| crystal | space group | expt. | theory | volume [Å³ per atom] |
|---|---|---|---|---|
| Na2Ba2V3F12 | P-3 | - | r²SCAN+U | 15 |
| F₆LiMo | Fm3̄m | - | DFT-PBE | 15 |
| tetragonal CaO₃Ti | - | volume 11.76 Å³/atom (298 K, diffraction) | DFT-r2SCAN | 11 |
| Mg₃Ru₄Sb₃ | I4/mmm | - | DFT-r2SCAN | 18 |
| Y2NCl3 | P21/m | Y2NCl3 (C2/m): volume 21.86 Å³/atom (diffraction) | DFT-HSE06 | 22 |
| Cs₅F₅O₂ | C2/m | - | HSE06+D3 | 26 |
| BaRb₄S₃ | Cmcm | - | r²SCAN+rVV10 | 48 |
| BeN₂Si | Pca2₁ | BeN2Si (Pna21): volume 8.36 Å³/atom (diffraction) | DFT-r2SCAN | 8 |